DFT results

Within r2SCAN, Fe2Pt5 (C2/c) is found to have a formation energy per atom of -0.24 eV atom⁻¹.

MnCoNiGe (F-43m) was studied in r2SCAN, where its formation energy per atom equals -0.29 eV atom⁻¹.

Within HSE06 without dispersion (on r²SCAN+D4's structures), NbTeI (C2/m) (scheme: MBD-FI, parts: layers) is found to have an exfoliation energy per unit area from dispersion-uncorrected HSE06 of -0.9 meV Å⁻².

The (10-10) surface plane of Y3Pt8Al19 (P63/mmc) was studied in r2SCAN, where its work function equals 3.82 eV.

The (10-11) surface of BaGe3 (P63/mmc) was studied in r²SCAN+rVV10, where its E_surf equals 0.55 J/m^2.

A neutral v_Te center in IrOsSbTeS2 (P21) was studied in r²SCAN+rVV10, where its change in net magnetic moment per vacancy equals 0.00 μB.

Ga2Al2Sb3As (P-4m2) was studied in r²SCAN+rVV10, where its ρ_calc equals 4.85 g cm⁻³ and its crystal binding energy relative to isolated atoms equals 3.41 eV atom⁻¹.

Rh2InPb3 (Fmm2) was studied in r2SCAN, where its net spin moment equals 0.00 μ_B/atom.

Sr3AsI3 (I4132) was studied in r2SCAN, where its ρ_calc equals 4.24 g cm⁻³, its E_hull (compound itself excluded from the hull) equals -18 meV atom⁻¹ and its crystal binding energy relative to isolated atoms equals 3.56 eV atom⁻¹.

IrPd2B (Pnma) was studied in r2SCAN, where its formation energy per atom equals -0.07 eV atom⁻¹.

A neutral v_Ni center in Hf2Ni3Si4 (Cmce) (Ni-rich regime) was studied in r2SCAN, where its E_form equals 1.95 eV.

wurtzite mercuric sulfide was studied in HSE06, where its computed band gap equals 0.46 eV. Experimentally, HgS (α, P3121) has a band gap of 2.03 eV (direct).

Within r²SCAN+rVV10, SnS (tin(II) sulfide) (P2/c) is found to have a volume per atom of 25.2 Å³/atom. Measurements on SnS (Pnma) find a volume of 24.19 Å³/atom (diffraction).

The (1 0 -1) surface plane of NaSiSe2 (P-1) was studied in r²SCAN+rVV10, where its E_surf equals 0.39 J/m^2.

The (1 0 1) surface plane of Li3SbS4 (lithium tetrathioantimonate) (I-42m) was studied in the study of adsorption in HSE06+D4 (starting from r²SCAN+rVV10's structures), where its H adsorption energy (HSE06+D4) equals 0.43 eV.

CsSn7Se8S6 (P-3) was studied in r²SCAN+rVV10, where its net spin moment equals 0.00 μ_B/atom.

Within r2SCAN, Ta2NiRh2Ir3 (P-4m2) is found to have a volume per atom of 14.3 Å³/atom.

Sr24MoSi7O7N (P1) was studied in r²SCAN+rVV10, where its formation energy per atom equals -1.29 eV atom⁻¹.

Within r²SCAN+rVV10, ScSeS (Pnma) is found to have a volume per atom of 24.2 Å³/atom.

Within r²SCAN+rVV10, Na2Pd5SiI2Br2 (I4/mmm) is found to have a computed band gap of 0.00 eV.

Within HSE06, SbO2F (P21/c) is found to have a volume per atom of 13.4 Å³/atom.

Ti3Os5Ge2 (R-3m) was studied in BEEF-vdW, where its formation energy per atom equals -0.43 eV atom⁻¹.

NiTiF8 (C2/m) was studied in r²SCAN+rVV10, where its formation energy per atom equals -2.56 eV atom⁻¹.

NaDyO2 (R-3m) was studied in r²SCAN+rVV10 (remark: 4f moments left out), where its net spin moment equals 0.00 μ_B/atom.